Computed values

Na₄UPu₃S₈ (R3̄m, No. 166) was studied in r²SCAN, where its valence band edge splitting ΔE_v between spin channels equals 2.40 eV and its opposite-spin CBM relative to the overall CBM equals 0.95 eV.
TaN on top of BeTe(001) was studied in r²SCAN, where its specific interface energy γ_i equals 0.11 J/m^2.
Within r2SCAN shifted to the HSE06 gap, YZr₉O₂₀ (P1, No. 1) is found to have a photon energy hν at the 10 per micron onset of direct absorption of 6.09 eV.
high-temperature Ru₂Ge₃ was studied in GW (G0W0 from r2SCAN), where its computed minimum vertical gap between the valence and conduction bands equals 0.61 eV, its computed band-gap energy (incl. SOC) equals 0.62 eV and its computed min. direct gap (incl. SOC) equals 0.62 eV. Measurements on it find a band gap of 0.34 eV (high-temperature, thermal gap) and a band gap of 0.34 eV (tetragonal (high-temperature), high-temperature phase, from resistivity, resistivity vs temperature).
Within r2SCAN + spin-orbit coupling, FeNi₄Al (C2/m, No. 12) is found to have a Fe orbital magnetic moment (spin quantization axis along [1 0 0.07]) of 0.055 μ_B and a m_orb(Fe) for M ∥ b of 0.042 μ_B.
Within r²SCAN, the 193Ir Mössbauer spectrum of SrFeIrAs2 (I-4m2) is found to have an iridium quadrupole splitting Δ of 1.41 mm/s, an electric field gradient (EFG) V_zz at iridium nuclei of 9.11 ×10²¹ V/m² and an Ir quadrupolar asymmetry parameter η_Q of 0.11.
Ag₃SiP₇ (P2₁/m, No. 11) was studied in r2SCAN + spin-orbit coupling (remark: The undoped crystal's own electrons and holes change the coefficient by 10 μV/K or more up to 10¹⁸ per cm³ at 600 K and up to 10¹⁹ at 900 K, and the second set's often at heavier doping and lower temperature too. Those values hang on the gap, and on giving electrons and holes the same relaxation time. r2SCAN usually makes a gap too narrow. HSE06 gives these bands a gap of 0.96 eV), where its undoped Seebeck coefficient along the best-conducting direction at 300 K equals 55 μV K⁻¹.
Within r2SCAN+rVV10 shifted to the HSE06 gap, C₁₃H₂₂SSi₂ (P1̄, No. 2) is found to have a reciprocal dispersive power of 7.1.
Ti₅CrGa₂ (P4̄m2, No. 115) was studied in r2SCAN + spin-orbit coupling, where its m_orb(Cr) for M ∥ b equals -0.015 μ_B and its local orbital moment on Cr for spin quantisation along the a axis equals -0.015 μ_B.
Within GW (G0W0 from r2SCAN), CuPS3 (P42/mnm) is found to have a computed band gap of 2.38 eV. In experiments on CuPS3 (P42/mnm), the band gap is 2.2 eV (298 K, UV-vis diffuse reflectance).
a monoclinic Bi₂Se₃O₁₀(110)/tetragonal Bi₂O₂Se(103) junction was studied in r2SCAN+rVV10 with HSE06 band edges (remark: this method missed its lab check), where its CBO (Bi₂Se₃O₁₀ relative to Bi₂O₂Se) equals 1.89 eV.
Within DD-RSH-CAM, the Hᵢ defect in Ti₃GeO₈ (C222, No. 21) (remark: further charges may be stable) is found to have a trap depth E_c − E_t (0/+) of 0.90 eV.